{"compound": "fcc Ir", "space_group": "Fm-3m", "system": "+3% biaxial strain in the (001) plane, other dimensions held", "method": "DFT-PBEsol", "density of states within about 0.2 eV of the Fermi level [states/eV per atom]": 0.999, "mean Fermi velocity [10⁵ m/s]": 7.319, "Drude plasma energy (mean over directions) [eV]": 10.15, "Drude plasma energy (in the basal plane) [eV]": 10.21, "Drude plasma energy (along c) [eV]": 10.03, "resistivity times mean free path, ρλ (mean over directions) [10⁻¹⁶ Ω m²]": 3.802, "lab value": "Ir (Fm-3m): product of resistivity and mean free path 3.8 10⁻¹⁶ Ω m² (film, 295 K, by Fuchs' model, Fuchs-Sondheimer fit of resistivity against thickness)"}
{"compound": "bct In", "method": "DFT-PBE", "density of states within about 0.2 eV of the Fermi level [states/eV per atom]": 0.448, "mean Fermi velocity [10⁵ m/s]": 15.13, "Drude plasma energy (mean over directions) [eV]": 10.75, "Drude plasma energy (in the basal plane) [eV]": 10.95, "Drude plasma energy (along c) [eV]": 10.34, "resistivity times mean free path, ρλ (mean over directions) [10⁻¹⁶ Ω m²]": 6.920, "lab value": "plasma energy 10.9 eV (unrestricted Drude plus two-Lorentz fit)"}
{"compound": "Ti", "space_group": "#225", "system": "(111) in-plane biaxial strain of +1.6%", "method": "optB86b-vdW", "density of states within about 0.2 eV of the Fermi level [states/eV per atom]": 1.716, "mean Fermi velocity [10⁵ m/s]": 3.424, "Drude plasma energy (mean over directions) [eV]": 5.827, "Drude plasma energy (in the basal plane) [eV]": 5.871, "Drude plasma energy (along c) [eV]": 5.738, "resistivity times mean free path, ρλ (mean over directions) [10⁻¹⁶ Ω m²]": 5.467, "lab value": "unstrained Ti (P63/mmc): plasma energy 2.52 eV (Drude fit by eye to infrared optical constants)"}
{"compound": "LaPt5", "space_group": "P6/mmm", "method": "WC+SOC", "density of states within about 0.2 eV of the Fermi level [states/eV per atom]": 0.696}
{"compound": "PdAg2Sn", "space_group": "#225", "method": "DFT-PBEsol", "density of states within about 0.2 eV of the Fermi level [states/eV per atom]": 0.348, "mean Fermi velocity [10⁵ m/s]": 9.356}
{"compound": "NbTaW2", "space_group": "#123", "method": "DFT-PBE", "density of states within about 0.2 eV of the Fermi level [states/eV per atom]": 0.687, "mean Fermi velocity [10⁵ m/s]": 6.885, "shear modulus (Hill average) [GPa]": 79.65, "Young's modulus (Hill average) [GPa]": 215.1, "elastic constant C11 [GPa]": 340.7, "elastic constant C12 [GPa]": 199.4}
{"compound": "Ga", "space_group": "#64", "system": "+1% uniaxial deformation along [100]", "method": "DFT-r2SCAN", "density of states within about 0.2 eV of the Fermi level [states/eV per atom]": 0.172, "mean Fermi velocity [10⁵ m/s]": 8.169, "Drude plasma energy (mean over directions) [eV]": 5.754, "resistivity times mean free path, ρλ (mean over directions) [10⁻¹⁶ Ω m²]": 18.80, "uniaxial stress, positive in tension [GPa]": 0.444}
{"compound": "HfWSi", "space_group": "#156", "method": "revPBE", "density of states within about 0.2 eV of the Fermi level [states/eV per atom]": 0.469, "mean Fermi velocity [10⁵ m/s]": 3.507}
{"compound": "L12 ZrIr3", "method": "DFT (LDA)", "density of states within about 0.2 eV of the Fermi level [states/eV per atom]": 0.678, "mean Fermi velocity [10⁵ m/s]": 5.347}
{"compound": "LaIn3", "space_group": "#221", "method": "revPBE", "density of states within about 0.2 eV of the Fermi level [states/eV per atom]": 0.530}
{"compound": "AgCo2Ge", "space_group": "#225", "system": "lattice fixed to that of LiCo2Ge", "method": "DFT (LDA)", "density of states within about 0.2 eV of the Fermi level [states/eV per atom]": 0.800, "mean Fermi velocity [10⁵ m/s]": 2.491, "largest spin moment on one atom [μB]": 0.000}
{"compound": "Hf2VN3", "space_group": "P-3m1", "method": "DFT (LDA)", "remark": "doubtful", "density of states within about 0.2 eV of the Fermi level [states/eV per atom]": 0.452}